Simulation summary

Crystal	Space group	Method	Remark	Formation energy per atom [eV per atom]	observed
Pt₇Al	Fm3̄m	r2SCAN meta-GGA	-	-0.35	-
PbSeS	Pmn2₁	SG4	-	-0.20	-
Na₂ScBiS₄	P2/m	r2SCAN meta-GGA	-	-1.45	-
ZrNi₂Cu₃	P6/mmm	DFT (PBEsol)	-	-0.20	-
Nb₃In	Cmmm	DFT (PBEsol)	-	0.02	-
Y₃CdAl₃Ge₂	P6̄2m	PET-MAD-S 1.6 (machine-learned potential)	-	-0.62	-
GaVO₄	I4̄	r2SCAN meta-GGA	-	-2.32	-
HfSnS₄	Pnc2	rSCAN	-	-1.01	-
WNi	Pmma	DFT (PBEsol)	-	0.01	-
Mg3Pt2AuGa3	P-62m	HSE06 hybrid DFT	-	-0.65	-
ScCuZn₂	Fm3̄m	vdW-DF3-opt1	doubtful: it includes the strain energy of another functional's geometry	-0.30	-
Cd4SnS5	Imm2	r2SCAN+D3(BJ)	-	-0.70	-
ScGaAl₂N₄	Pmm2	mBEEF	-	-1.33	-
RhZr₂	I4/mcm	MS-B86bl	-	-0.60	-
TaW2MoP4	C2	MS-B86bl	doubtful: it includes the strain energy of another functional's geometry	-0.54	-
Ru₂HfGe₂	I4/mmm	DFT (PBEsol)	-	-0.40	-
Sr3InO	Pm-3m	r2SCAN meta-GGA	-	-1.46	-
Ga2Al2P3As	R3m	SCAN	doubtful: it includes the strain energy of another functional's geometry	-0.56	-
In3GaAs3Sb	Pm	HSE06 hybrid DFT	-	-0.30	-
HfTi₃C₂N₂	P4/mmm	r2SCAN meta-GGA	-	-1.49	-
Cs₂MgC₂O₆	R3̄m	DFT (PBEsol)	doubtful: it relaxed to a cell whose proportions differ from the given one's by over 8%	-1.93	-
In₂PBi	I4̄2d	PET-MAD-S 1.6+D3(BJ) (machine-learned potential)	-	-0.16	-
YAu₂	I4/mmm	r2SCAN meta-GGA	-	-0.93	formation enthalpy -253.8 kJ/mol (high-temperature direct synthesis calorimetry)
InLa₂Zn₃Al₄	P4̄m2	MS-B86bl	-	-0.43	-
HgIn₄As₄S	R3m	optB88-vdW	-	-0.23	-
CaNi3In2	P6/mmm	HSE06 hybrid DFT	doubtful: it includes the strain energy of another functional's geometry	-0.20	-
Ca₄Au₄Bi₃As	Imm2	HSE06 hybrid DFT	-	-0.75	-
HfZr₂Co₆Sn₃	Immm	HSE06 hybrid DFT	-	-0.55	-
Sc3Ag2Zn	P4/mmm	DFT (PBEsol)	-	-0.33	-
LaZnSi	I4₁md	DFT (PBEsol)	-	-0.65	-
Mg₂Hg₄Se₅S	Cm	DFT (PBEsol)	doubtful: it relaxed to a cell whose proportions differ from the given one's by over 8%	-0.55	-
YNb₂Ge₂	I4/mmm	DFT (PBEsol)	-	-0.66	-